Task: estimate the vdW-DF-cx result for InCuF4 (R-3m, no. 166) (remark: doubtful).
Answer: near-Fermi-level density of states (DOS, window half-width ≈ 0.2 eV) 0.405 states/eV per atom and spin polarisation in the vicinity of the Fermi level -67.35 %

Q: What does rev-vdW-DF2 give for 2H-tungsten(IV) sulfide?
A: The volume is 18.0 Å³/atom.
In experiments on WS2 (P63/mmc), the volume is 17.68 Å³/atom (diffraction).

Task: estimate the CHGNet 0.3.0 (machine-learned potential) result for an isolated sheet of ZnGeCl6.
Answer: lowest ω_opt(Γ) (< 0 if imaginary) 68.38 cm-1

Q: What does r2SCAN give for AlKSTe (Pmm2, no. 25) (lattice parameters set to KScSTe values)?
A: The theoretical lowest direct bandgap is 0.555 eV.

Q: What does LDA give for SnTiS4 (P-3m1, no. 164) (biaxially strained by +0.8% in the (0001) plane)?
A: The strain energy is 1.322 meV per atom and the average in-plane normal stress (+ tensile, − compressive) is 1.324 GPa.

Q: What does PBE+U give for TmMnO3 (P63cm)?
A: The ΔEf is -3.10 eV/atom.

Q: What does PBEsol give for low clinoenstatite magnesium metasilicate (uniaxial [100] strain of +1.2%)?
A: The maximum distance from O to its first-shell neighbors is 1.692 Å and the mean transverse strain ε_trans is -0.383 %.

Q: What does LDA give for Pb2TiZrO6 (P4/mmm) (remark: doubtful: it includes the strain energy of another functional's geometry)?
A: The ΔEf is -2.66 eV/atom.